Computed values

1. tricobalt tellurate (Co$_3$TeO$_6$) [C2/c]: r²SCAN+U rigidity modulus 56 GPa, E-modulus 147 GPa
2. MgNd$_3$ [Pm$\bar{3}$m]: PBE incompressibility 35 GPa
3. manganese(II) oxide (MnO) [Pa$\bar{3}$]: r2SCAN net spin moment 0.00 μ_B/atom
4. rock-salt yttrium phosphide: r²SCAN+rVV10 formation energy per atom -1.89 eV per atom; vs measured: formation enthalpy = -73.7 kcal/mol (NaCl type)
5. Ti$_5$Au$_4$N$_4$ [R$\bar{3}$m]: r2SCAN shear strain at peak stress 4 %, τ$_{ideal}$ on (001) along [100] 1.9 GPa
6. BrF$_2$ [P1]: r²SCAN+rVV10 crystallographic density D$_x$ 3.72 g cm⁻³, cohesive energy 1.89 eV per atom
7. TcMg$_2$H$_7$ [I4/mmm]: r2SCAN formation energy per atom 0.07 eV per atom
8. AlGa$_2$Ti$_6$ [P6$_3$/mmc]: r2SCAN formation energy per atom -0.42 eV per atom
9. HgCl [Immm]: r²SCAN+rVV10 net spin moment 0.00 μ_B/atom
10. GaCd$_4$SbTe$_4$ [R3m]: r²SCAN+D3 energy relative to the most stable decomposition products 31 meV/atom
11. Nb$_2$B$_5$ [C2/m]: PBE formation energy per atom -0.65 eV per atom
12. AgLi$_2$P [P6$_3$/mmc]: r²SCAN+rVV10 crystallographic density D$_x$ 4.13 g cm⁻³, energy relative to the most stable decomposition products 19 meV/atom, cohesive energy 3.02 eV per atom, DOS at the Fermi level 0.07 per eV per atom
13. (H$_3$O)Cl·H$_2$O [Pm]: HSE06 theoretical band-gap energy 6.57 eV
14. YIrGa [P-62m]: r2SCAN net spin moment 0.00 μ_B/atom
15. CaPdF4 [I4/mcm]: HSE06 net spin moment 0.00 μ_B/atom
16. CsB2F7 [C2]: HSE06 net spin moment 0.00 μ_B/atom
17. Bi$_2$Ni$_2$ZrCa [P$\bar{4}$m2]: r2SCAN average volume per atom 21.4 Å³ per atom
18. Na5Fe3O8 [P1]: r²SCAN+U maximum atomic magnetic moment μ$_{max}$ 3.74 Bohr magnetons, magnetisation μ$_{0M}$ 0.17 T, ferromagnetic stabilization energy relative to the lowest competing magnetic order -88 meV per magnetic atom
19. BiBaKCl$_6$ [P$\bar{3}$1c]: r²SCAN+rVV10 theoretical band-gap energy 4.58 eV
20. ordered Ge$_{0.125}$Si$_{0.875}$ [I$\bar{4}$2m]: PBE crystallographic density D$_x$ 2.69 g cm⁻³, energy relative to the most stable decomposition products 7 meV/atom, cohesive energy 4.45 eV per atom
21. Mg$_2$Sr$_2$ON$_2$ [R$\bar{3}$m]: r2SCAN crystallographic density D$_x$ 4.20 g cm⁻³, energy relative to the most stable decomposition products 0 meV/atom, cohesive energy 4.25 eV per atom
22. BiAgK$_2$ [Cmcm]: r2SCAN average volume per atom 35.8 Å³ per atom; vs measured: BiAgK2 (C2221): volume = 35.01 Å³/atom (diffraction)
23. CuOs$_2$W$_3$Ta$_4$ [R$\bar{3}$m]: PBE theoretical band-gap energy 0.00 eV
24. rhenium dioxide (ReO$_2$) [I4/m]: r2SCAN theoretical band-gap energy 0.00 eV